Computed values

According to r2SCAN+SOC, MgGa2SeSTe2 (P1) has a calculated band gap of 1.92 eV.

According to HISS, delta′-niobium(III) nitride (No. 194) (uniaxial [1-100] strain of -0.75%) has a lowest optical phonon at the zone centre (negative if imaginary) of 182.5 cm⁻¹.

At the HSE06 hybrid DFT level, Pt<sub>3</sub>Mg (No. 69) shows a volume of 15.3 Å³ per atom. Measurements on Pt3Mg (P4/mmm) find a volume of 14.00 Å³/atom (diffraction).

At the HSE06+D3(BJ) level, PtHf<sub>2</sub>Se<sub>3</sub>STe<sub>2</sub> (No. 8) shows a calculated smallest direct gap of 0.940 eV.

At the DFT (PBEsol) level, full-Heusler Fe<sub>2</sub>TiGe (No. 225) shows a lowest optical phonon at the zone centre (negative if imaginary) of 246.8 cm⁻¹.

According to DFT (PBEsol), Li<sub>6</sub>KPO<sub>6</sub> (No. 166) (remark: doubtful: two programs disagree under PBEsol) has a lowest optical phonon at the zone centre (negative if imaginary) of 128.8 cm⁻¹.

At the DFT (PBEsol) level, PtCa<sub>2</sub>O<sub>4</sub> (No. 65) shows a lowest optical phonon at the zone centre (negative if imaginary) of 117.1 cm⁻¹, a mean electronic relative permittivity of 4.369 and a long-wavelength refractive index (mean over directions) of 2.090.

According to DFT (PBEsol), K2Li4LaAcAs4 (C2/m) (+0.5% biaxial strain in the (001) plane) (remark: doubtful) has a mean electronic relative permittivity of 9.373 and a long-wavelength refractive index (mean over directions) of 3.062.

At the DFT (PBEsol) level, AgRbS (No. 187) shows an energy of formation of -0.65 eV per atom.

At the DFT-LDA level, RhIr<sub>2</sub>V (No. 123) ((110) biaxial strain, ε = -2%) shows a density of states within about 0.2 eV of the Fermi level of 0.527 states/eV per atom, a mean Fermi velocity of 5.063 10⁵ m/s, an energy relative to the unstrained cell of 26.87 meV/atom and a mean in-plane stress, positive in tension of -16.56 GPa.

According to optB88-vdW, V<sub>3</sub>S<sub>2</sub> (No. 139) has a volume of 14.9 Å³ per atom.

According to SG4, Sc<sub>3</sub>Sb<sub>2</sub>Te (No. 164) has a volume of 24.4 Å³ per atom.

At the rVV10 level, ZrOHI (R-3m) (at 4 GPa) shows a lowest optical phonon at the zone centre (negative if imaginary) of 60.63 cm⁻¹.

At the r2SCAN meta-GGA level, SnMg<sub>2</sub>S<sub>3</sub>O (No. 8) shows a lowest optical phonon at the zone centre (negative if imaginary) of 85.34 cm⁻¹.

According to GFN1-xTB (tight binding), Si<sub>5</sub>C (No. 187) (uniaxial [1-100] strain of -3%) has a volume of 18.0 Å³ per atom.

At the DD-RSH-CAM level, lanthanum orthoarsenate (No. 141) shows a calculated band gap of 8.22 eV.

According to PET-OMat-S (machine-learned potential), GaNiIr<sub>2</sub> (No. 123) has an elastic constant C44 of 141.9 GPa, a Poisson's ratio (Hill average) of 0.348, a longitudinal speed of sound in a polycrystal of 4.623 km/s, a transverse speed of sound in a polycrystal of 2.232 km/s and an elastic Debye temperature of 314.4 K.

According to DFT (PBEsol), Al<sub>2</sub>Li<sub>2</sub>Se<sub>3</sub>Te (No. 5) has a mean electron mass of 0.35 electron masses.

At the r2SCAN+D3(BJ)+SOC level, V3B2 (P4/mbm) shows an energy of formation of -0.82 eV per atom. Experimentally, V3B2 (P4/mbm) has a formation enthalpy of -303.76 kJ/mol (298 K).

According to r2SCAN meta-GGA, Hg4Zn2S3Se3 (P3m1) (-2.25% biaxial strain in the (0001) plane) (remark: without LO-TO splitting) has a top optical phonon of 325 cm⁻¹.

At the DFT (PBEsol) level, CsRbLi2TiSe4 (P2) shows a bulk modulus of 18 GPa.

At the r2SCAN0 level, SnSr<sub>6</sub>GeNF (No. 216) (with the lattice vectors of Sr<sub>6</sub>SnPbNF) shows a calculated band gap of 1.19 eV.

At the PET-OMat-S (machine-learned potential) level, ZrMgN<sub>2</sub> (No. 166) (at 10 gigapascals) shows a volume of 11.0 Å³ per atom.

At the HSE06 hybrid DFT level, BaPb3S4 (Cmmm) (-1.6% uniaxial strain along [010]) shows a calculated smallest direct gap of 1.287 eV.

According to r2SCAN meta-GGA, Lu<sub>2</sub>CsF<sub>7</sub> (No. 65) has a density of 6.066 g/cm³, a mean distance to the nearest neighbour of 2.260 Å, a lattice constant a of 6.869 Å, a lattice constant b of 11.38 Å, a lattice constant c of 4.312 Å and a mean distance from Lu to its 7 nearest neighbours of 2.191 Å.

According to r2SCAN+D3(BJ), trigonal elemental selenium (at 2 gigapascals) has a lowest optical phonon at the zone centre (negative if imaginary) of 127.4 cm⁻¹, a mean lattice thermal conductivity at 300 K of 3.542 W/(m K), a lattice thermal conductivity across the c axis at 300 K of 1.992 W/(m K), a lattice thermal conductivity along the c axis at 300 K of 6.642 W/(m K) and a mean lattice thermal conductivity at 300 K with a single isotope of each element of 3.618 W/(m K). As measured, Se (P3121) at ambient pressure has a thermal conductivity of 2.04 W/(m K) (300 K). As measured, Se (P3221) at ambient pressure has a thermal conductivity of 4.52 W/(m K) (along c, 300 K, recommended value from a compilation of measurements). As measured, Se (gray, P3121) at ambient pressure has a thermal conductivity of 1.31 W/(m K) (in the basal plane, 300 K).

According to DFT (PBEsol), CrB-type CoY (remark: without LO-TO splitting) has a top optical phonon of 261 cm⁻¹.

At the DFT (PBEsol) level, ScAlO3 (R-3) shows an energy of formation of -3.34 eV per atom.

According to r2SCAN meta-GGA, Pb<sub>4</sub>AsSbBr<sub>2</sub> (No. 10) has an energy of formation of -0.53 eV per atom.

At the r2SCAN+D3(BJ) level, Zr<sub>3</sub>HfSe<sub>6</sub>Te<sub>2</sub> (No. 156) ((0001) biaxial strain, ε = -1.5%) (remark: without LO-TO splitting) shows a top optical phonon of 268 cm⁻¹.

At the HSE06 hybrid DFT level, Al<sub>2</sub>SbAs (No. 115) shows a calculated band gap of 1.34 eV.

According to r2SCAN meta-GGA, Cs5HF4 (C2/m) has an energy of formation of -2.34 eV per atom.